| Compound | Space group | Case | Functional | Remark | Result | experiment |
|---|---|---|---|---|---|---|
| RhSi2 | C2/m | - | HSE06 hybrid DFT | - | density of states within about 0.4 eV of the Fermi level 0.194 states/eV per atom | - |
| AsSe2 | - | neutral missing Se atom (VSe) (next to 1 As) in a sheet, Se-rich environment, 30 atoms per supercell | mBEEF | doubtful: it includes the strain energy of another functional's geometry | formation energy 0.60 eV | - |
| MnRhSb | #216 | - | BEEF-vdW | - | net magnetic moment 1.17 μB per atom | saturation moment per atom 1.21 μB (C1_b half-Heusler) |
| Hf2SnS4Se2 | Cm | sheet, 2 layers | HSE06+D3 | - | mean distance to the nearest neighbour 2.542 Å; height between the outermost atoms 9.441 Å; mean spacing of the layers 6.274 Å | - |
| ordered Cu2ZrTe2.5S0.5 | #8 | - | vdW-DF-C09 | doubtful: it includes the strain energy of another functional's geometry | energy of mixing from Cu2ZrTe3 and Cu2ZrS3 in the C2/m structure 1.748 meV/atom | - |
| Sc4PdAu2Ga | #166 | Zn substitutional on Ga (ZnGa), on 1 of 4 sublattice sites | HSE06 hybrid DFT | - | substitution energy 0.43 eV | - |
| ZrIn2Ga | #139 | - | DFT (PBEsol) | - | calculated band gap 0.00 eV | - |
| Zr6C5O | #12 | - | HSE06 hybrid DFT | - | density of states within about 0.4 eV of the Fermi level 0.179 states/eV per atom | - |
| Co2PtNi6 | #12 | - | r2SCAN meta-GGA | - | density of states within about 0.4 eV of the Fermi level 1.018 states/eV per atom; spin polarisation near the Fermi level -72.44 %; largest spin moment on one atom 2.006 μB | - |
| MgHfZrPd | P4mm | - | HISS | - | density of states within about 0.2 eV of the Fermi level 0.410 states/eV per atom; mean Fermi velocity 6.200 10⁵ m/s | - |
| In5AlAs6 | #5 | - | HSE06 hybrid DFT | - | calculated widest gap near the Fermi level 0.774 eV; calculated gap between filled and empty levels 0.774 eV | - |
| B4AlSbP2As2 | Imm2 | - | DFT-LDA | - | volume 14.6 Å³ per atom | - |
| Li3NbO4 | #217 | Sr substitutional on Nb (SrNb), on 1 of 4 sublattice sites | r2SCAN meta-GGA | - | substitution energy 9.63 eV | - |
| pyrite-type SiN2 | - | Ru substitutional on Si (RuSi), doped with 25% ruthenium | HSE06 hybrid DFT | doubtful: the moment doesn't fit the electron count, so bands are partly filled on this k-mesh | calculated widest gap near the Fermi level 2.163 eV; calculated gap between filled and empty levels 0.000 eV; net spin moment of the cell 1.48 μB; largest spin moment on one atom 1.242 μB | - |
| Ag2Bi2O2SSe | #99 | Sn substitutional on Bi (SnBi) (site 2 of 2), on 1 of 8 sublattice sites | r2SCAN+D3(BJ) | - | substitution energy 0.38 eV | - |
| SrAg2Te2 | #15 | (0 1 0) slab, 8.8 Å thick film | HISS | - | calculated band gap 2.12 eV | - |
| ordered Cd0.8Hg0.2S0.6Se0.4 | #44 | - | r2SCAN meta-GGA | - | volume 26.9 Å³ per atom | - |
| Rh2InSn | #139 | (1 0 0) slab, 8.7 Å thick film | MACE-MPA-0 (machine-learned potential) | doubtful | surface energy 0.65 J/m² | - |
| Ti2AlC MAX phase | P63/mmc | Cr substituting for Ti, 1 in 16 | r2SCAN meta-GGA | - | lattice constant a 3.041 Å; lattice constant c 13.62 Å; mean distance from the doped site to its 3 nearest neighbours 1.998 Å; change in volume per atom -1.668 % | - |
| YSc4AlN6 | Cm | C substituting for N (next to 1 Al, 3 Sc and 2 Y), 1 in 12 | MS0 | - | calculated widest gap near the Fermi level 0.352 eV; calculated gap between filled and empty levels 0.000 eV | - |
| InAlTe3 | #160 | 2D sheet, 2-layer-thick film | HSE06+D3(BJ) | - | calculated band gap 0.00 eV | - |
| Ag3Cu2Al2 | #160 | (11-20) slab, 7.0 Å thick film | r2SCAN+SOC | doubtful: it includes the strain energy of another functional's geometry | surface energy 1.07 J/m² | - |
| Fe6Al2B | P-62m | neutral Al-on-Fe antisite (14-fold site), 27-atom cell | r2SCAN meta-GGA | - | largest shift of a host atom 0.098 Å | - |
| Ti3NbFe2 | #123 | (1 1 0) slab, 6.2 Å thick film | r2SCAN meta-GGA | - | density of states within about 0.2 eV of the Fermi level 0.769 states/eV per atom | - |
| Cr2ZrS4 | #12 | (0 0 1) slab, 10.8 Å thick film | HSE06 hybrid DFT | - | work function 4.63 eV | - |
| Mg2YAg | #216 | - | DFT (PBEsol) | - | bulk modulus 56 GPa | - |
| Ga3AlPAs3 | Pmm2 | - | DFT (PBEsol) | - | volume 22.1 Å³ per atom | - |
| ZrPdGe | Pnma | - | r2SCAN meta-GGA | - | lattice constant a 6.705 Å; lattice constant b 3.965 Å; lattice constant c 7.734 Å; density 8.731 g/cm³; mean distance to the nearest neighbour 2.623 Å; shortest distance between two atoms 2.544 Å | a = 6.677, b = 3.954, c = 7.702 Å (quoted from experiment, on the paper's own axes) |
| Y3Rh2Sn | - | slab model of the (101) surface, ~10 Å thick, indexed on the ordered crystal's axes | BLYP | - | work function 2.45 eV | - |
| La3NiIr2Zn3 | #189 | - | optB88-vdW | doubtful: it includes the strain energy of another functional's geometry | energy of mixing from LaIrZn and LaNiZn in the P-62m structure -19.46 meV/atom | - |
| TaCo2In | Fm-3m | Sn substituting for In, 25% Sn | v2-sregTM | - | density of states within about 0.4 eV of the Fermi level 0.224 states/eV per atom; spin polarisation near the Fermi level 45.53 %; net spin moment of the cell 9.001 μB; largest spin moment on one atom 1.175 μB | - |
| MgScPtAu | #216 | Cd substitutional on Au (CdAu), on 1 of 16 sublattice sites | DFT-LDA | - | density of states within about 0.4 eV of the Fermi level 0.507 states/eV per atom | - |